Calculated properties

Cu<sub>2</sub>CdHfSe<sub>4</sub> (space group #1) | SG4 (remark: doubtful: it includes the strain energy of another functional's geometry) | formation energy from the elements -0.45 eV per atom
face-centered cubic Pt | SevenNet-l3i5 (machine-learned potential) | volume per atom 15.7 Å^3/atom [measured: volume = 15.08 Å³/atom (diffraction)]
Mg<sub>2</sub>VO<sub>3</sub> (space group #71), uniaxial [010] strain of -2% | PBEsol+DMFT | maximum dynamically screened moment of a d shell in the paramagnetic state 2.904 μB | instantaneous d-shell moment (maximum over sites) 2.980 μB
MnFe<sub>3</sub>Co<sub>3</sub> (space group #42) | r2SCAN meta-GGA | density of states N(E) averaged over approximately E<sub>F</sub> ± 0.2 eV 0.539 states/eV per atom | degree of spin polarisation around E<sub>F</sub> -42.73 % | largest local magnetic moment (spin contribution) 3.325 μB
Nb<sub>5</sub>Ir<sub>4</sub>Pd (space group #123), under uniaxial strain of +2% in the [001] direction, other dimensions fixed | MACE-MPA-0 (machine-learned potential) | E<sub>strained</sub> − E<sub>unstrained</sub> 7.801 meV/atom | uniaxial stress σ (positive in tension) 7.511 GPa
fergusonite LaNbO4 (space group C2/c), +0.75% shear strain between [100] and [010] | r2SCAN+D3(BJ)-ATM+SOC | hole eff. mass (directional harmonic avg.) 1.838 mₑ
ZnN2O6 (space group Pa-3), -0.8% uniaxial strain along [110] | DFT (PBEsol) (remark: doubtful) | electron effective mass 7.07 mₑ
RuCuAl (space group #74), uniaxial [001] strain of +0.5% | r2SCAN meta-GGA | distance from ruthenium to the furthest atom in its first coordination sphere 2.996 Å | average Poisson strain -0.139 %